{"compound": "Nb7Ta2", "space_group": "No. 12", "system": "P = 2 GPa", "method": "SG4", "volume [Å³ per atom]": 17.4}
{"compound": "ScGe2SbTe5", "space_group": "No. 156", "system": "P = 2 GPa", "method": "r2SCAN+rVV10", "volume [Å³ per atom]": 27.9}
{"compound": "B20 CoSi", "space_group": "P213", "system": "-1% uniaxial strain along [111]", "method": "MACE-MPA-0 (machine-learned potential)", "volume [Å³ per atom]": 10.7}
{"compound": "AlAuAg2", "space_group": "No. 123", "method": "DFT-LDA", "volume [Å³ per atom]": 15.7}
{"compound": "AlZn2NaSe4", "space_group": "No. 42", "method": "GGA-PBEsol", "volume [Å³ per atom]": 24.3}
{"compound": "BePbSTe", "space_group": "No. 119", "method": "r2SCAN meta-GGA", "volume [Å³ per atom]": 25.2}
{"compound": "K2Ge2H4ICl", "space_group": "No. 6", "method": "vdW-DF-cx", "volume [Å³ per atom]": 23.4}
{"compound": "Mo2V3Hf2", "space_group": "No. 166", "method": "MACE-MPA-0 (machine-learned potential)", "volume [Å³ per atom]": 16.4}
{"compound": "AgZr2", "space_group": "No. 139", "method": "GGA-PBEsol", "volume [Å³ per atom]": 20.5, "measured": "volume = 21.08 Å³/atom (diffraction)"}
{"compound": "Sn5Ge3Pb4", "space_group": "P3m1", "method": "r2SCAN meta-GGA", "volume [Å³ per atom]": 33.9}
{"compound": "ScPO4", "space_group": "No. 180", "method": "r2SCAN meta-GGA", "volume [Å³ per atom]": 17.8, "measured": "ScPO4 (I41/amd): volume = 10.50 Å³/atom (diffraction)"}
{"compound": "Au2PtIn3", "space_group": "No. 123", "method": "r2SCAN meta-GGA", "volume [Å³ per atom]": 19.4}
{"compound": "Nb5AlC2", "space_group": "P-6m2", "method": "GGA-PBEsol", "volume [Å³ per atom]": 14.6}
{"compound": "ordered MgAs0.5P3.5", "space_group": "No. 1", "system": "-2% [001] uniaxial strain", "method": "HSE06 hybrid DFT", "volume [Å³ per atom]": 19.8}
{"compound": "ScRhGe", "space_group": "P-62m", "system": "+0.8% uniaxial strain along [11-20]", "method": "HSE06 hybrid DFT", "volume [Å³ per atom]": 16.4}
{"compound": "Tl4Ga3InSe8", "space_group": "No. 156", "method": "optPBE-vdW", "volume [Å³ per atom]": 30.2}
{"compound": "Ni2RuCdC", "space_group": "No. 123", "system": "+1.5% [100] uniaxial strain", "method": "r2SCAN meta-GGA", "volume [Å³ per atom]": 12.1}
{"compound": "Hg4CdSeTe4", "space_group": "No. 44", "method": "HSE06 hybrid DFT", "volume [Å³ per atom]": 34.0}
{"compound": "cubic antiperovskite SnBa3O", "system": "+3% [001] uniaxial strain", "method": "LAK", "volume [Å³ per atom]": 34.6, "measured": "unstrained SnBa3O (Pm-3m): volume = 32.34 Å³/atom (diffraction)"}
{"compound": "Al", "space_group": "R-3m", "method": "r2SCAN meta-GGA", "volume [Å³ per atom]": 23.3, "measured": "Al (Fm-3m): volume = 16.60 Å³/atom (diffraction)"}
{"compound": "Sn2NiCoCa", "space_group": "No. 119", "method": "r2SCAN meta-GGA", "volume [Å³ per atom]": 20.4}
{"compound": "AgIn2Au6", "space_group": "No. 12", "method": "r2SCAN meta-GGA", "volume [Å³ per atom]": 18.5}
{"compound": "FePTe", "space_group": "No. 14", "method": "r2SCAN meta-GGA", "volume [Å³ per atom]": 16.6}
{"compound": "Zn2Pd3AgCa4", "space_group": "No. 5", "method": "r2SCAN+rVV10", "volume [Å³ per atom]": 21.5}
{"compound": "CuNi2Se6", "space_group": "No. 12", "system": "-1% [010] uniaxial strain", "method": "r2SCAN meta-GGA", "remark": "doubtful: it relaxed to a cell whose proportions differ from the given one's by over 8%", "volume [Å³ per atom]": 18.9}
{"compound": "MgNi2Al", "space_group": "P4/mmm", "method": "HSE06 hybrid DFT", "volume [Å³ per atom]": 12.8}
{"compound": "SnSe", "space_group": "No. 221", "method": "HSE06 hybrid DFT", "volume [Å³ per atom]": 24.0, "measured": "SnSe (Fm-3m): volume = 27.27 Å³/atom (diffraction)"}
{"compound": "In2Mg", "space_group": "No. 139", "method": "GGA-PBEsol", "volume [Å³ per atom]": 23.5}
{"compound": "HgLiKAs", "space_group": "No. 160", "method": "MACE-MPA-0 (machine-learned potential)", "volume [Å³ per atom]": 28.8}
{"compound": "CsRbMgI4", "space_group": "Cmmm", "method": "r2SCAN meta-GGA", "volume [Å³ per atom]": 45.4}
{"compound": "Ga3BP4", "space_group": "No. 121", "system": "I-42m site ordering", "method": "r2SCAN meta-GGA", "volume [Å³ per atom]": 17.8}
{"compound": "cubic pyrochlore Ta2Ca2O7", "system": "-0.5% [110] uniaxial strain", "method": "r2SCAN meta-GGA", "volume [Å³ per atom]": 12.9, "measured": "unstrained Ta2Ca2O7 (Fd-3m): volume = 12.67 Å³/atom (diffraction)"}